Simulation summary

DFT (PBE) run on SnSiGe2 in R3m, neutral Ge-on-Si antisite, 28-atom cell, from the pure elements finished: formation energy E_f = -0.2 eV
DFT (PBE) run on Ga3AlP3As in Cm, (010) surface, 5.9 Å film finished: theoretical direct gap Eg,dir = 0.625 eV
DFT (PBEsol) run on rock-salt SrO in Fm-3m, (110) surface, 9.0 Å film finished: ionization potential (IP) = 3.1 eV
HSE06 hybrid DFT run on BeTeO4 in No. 82, neutral Te vacancy defect, 30-atom cell finished: theoretical maximum gap around the Fermi energy = 3.182 eV, theoretical ε(lowest unoccupied) − ε(highest occupied) = 3.182 eV, total spin moment ms of the cell = 2 Bohr magnetons, largest local spin magnetic moment μ_spin = 0.312 Bohr magnetons
DFT (PBEsol) run on ilmenite-type MgSnO3 in R-3, (0001) surface, 9.4 Å film finished: surface energy σ = 1.0 J/m2
r2SCAN+rVV10 run on InGaSeTe in No. 187, Bi substituting for Se, 25% Bi (remark: doubtful) finished: total spin moment ms of the cell = 0.306 Bohr magnetons, largest local spin magnetic moment μ_spin = 0.137 Bohr magnetons
PBE+D2 run on indium arsenide (InAs), thin film exposing the (110) face, about 13 Å thick, with Sb for the outermost As finished: E_vac − E_CBM = 4.3 eV
revPBE+D3(BJ) run on GeSi2N4 in No. 6, neutral Ge vacancy defect (site 2 of 2), 28-atom cell finished: total spin moment ms of the cell = 4 Bohr magnetons, largest local spin magnetic moment μ_spin = 0.369 Bohr magnetons
SevenNet-0 (machine-learned potential) run on bismuth arsenate (BiAsO4) in No. 88, (0 0 1) facet, 8.9 Å film finished: surface energy σ = 0.4 J/m2
DFT (PBE) run on ordered Zr0.25Ti0.75N in No. 65 finished: lattice parameter a = 6.141 Å, lattice constant b = 8.684 Å, lattice parameter c = 3.078 Å
PET-MAD-S 1.6 (machine-learned potential) run on rock-salt sodium hydride finished: shear modulus (VRH average) = 21.06 GPa, modulus of elasticity (Hill average) = 46.69 GPa, second-order elastic constant C11 = 44.80 GPa, second-order elastic constant C12 = 7.40 GPa, second-order elastic constant C44 = 22.80 GPa, νH = 0.108
DFT (PBE) run on Na2SbNbO6 in No. 225 finished: νH = 0.248, longitudinal acoustic velocity (polycrystalline average) = 8.088 km s⁻¹, polycrystalline shear wave velocity = 4.681 km s⁻¹, θD^el = 667.6 K
DFT-LDA run on In2Ga3P2As3 in No. 44, (0 1 0) facet, 8.1 Å film finished: E_vac − E_CBM = 4.2 eV
SCAN run on aluminum tantalum niobium oxide (Al2TaNbO8) in No. 8 (remark: doubtful: it includes the strain energy of another functional's geometry) finished: E_form = -3.2 eV/atom
PBE+D3(BJ) run on tantalum tungsten selenide (TaWSe4) in No. 12, two-dimensional structure, 3 layers finished: ⟨dNN⟩ = 2.553 Å, vertical distance between the top and bottom atoms = 16.10 Å, average layer-to-layer distance = 6.330 Å
DFT-LDA run on ruthenium diboride (RuB2) in No. 59, (1 0 0) facet, 4.3 Å film (remark: doubtful) finished: average DOS within approximately ±0.2 eV of the Fermi level = 0.464 states/eV per atom
DFT (PBE) run on titanium niobium oxide (TiNbO4) in No. 119, (1 0 0) facet, 7.8 Å film finished: net magnetic moment μ = 0.0 μ_B/atom
RPBE run on 3C-gallium phosphide, (1 1 0) facet, 7.7 Å film finished: E_vac − E_CBM = 3.9 eV; vs experiment: electron affinity = 3.74 eV ((110) face, photoemission ionisation energy less the band gap)
r2SCAN meta-GGA run on 4H-ZnS in P63mc, In substituting for Zn (site 1 of 2), 1 in 16 finished: substitution energy = 2.1 eV
DFT (PBEsol) run on AgCuNiSn intermetallic in No. 216, Bi substituting for Sn, 1 in 8 finished: average DOS within approximately ±0.4 eV of the Fermi level = 0.409 states/eV per atom
DFT-LDA run on TiSnSe4 in C2/m, sheet, 1 layer finished: average DOS within approximately ±0.2 eV of the Fermi level = 0.220 states/eV per atom
DFT (PBE) run on α-germanium telluride in No. 160, neutral Te vacancy defect, under +1.6% of biaxial strain in the (0001) plane, 32-atom cell, Ge-rich (remark: doubtful: it includes the strain energy of another functional's geometry) finished: formation energy E_f = 1.4 eV
RPBE run on NbC in P63/mmc, (0001) surface, 4.4 Å film finished: average DOS within approximately ±0.2 eV of the Fermi level = 0.482 states/eV per atom
MEAM (force field) run on PdNi intermetallic in No. 166, (11-20) facet, 6.7 Å film finished: surface energy σ = 1.7 J/m2
DFT (PBEsol) run on HfOS in P213, As substituting for S, 1 in 8 finished: substitution energy = 3.3 eV
r2SCAN meta-GGA run on Heusler VMn2Al in Fm-3m, (110) surface, 6.1 Å film (remark: doubtful) finished: work function Φ = 4.4 eV
rev-vdW-DF2 run on Mn2P2As3Cl3 in No. 157 finished: E_form = -0.3 eV/atom
PET-MAD-S 1.6 (machine-learned potential) run on niobium phosphide (NbP) in No. 109, (1 1 0) facet, 5.8 Å film finished: surface energy σ = 2.2 J/m2
PBE0@PBE run on MoSTe, two-dimensional structure (remark: doubtful) finished: ionization potential (IP) = 6.4 eV
LAK run on SnGeTeSe in Cm (remark: doubtful: it includes the strain energy of another functional's geometry) finished: E_form = -0.1 eV/atom
PBE+SOC run on NbSiAs in P4/nmm, (100) surface, 10.5 Å film finished: average DOS within approximately ±0.2 eV of the Fermi level = 0.426 states/eV per atom
DFT-LDA run on Pb2SeTe in P4mm, (110) surface, 9.5 Å film (remark: doubtful: it includes the strain energy of another functional's geometry) finished: surface energy σ = 0.3 J/m2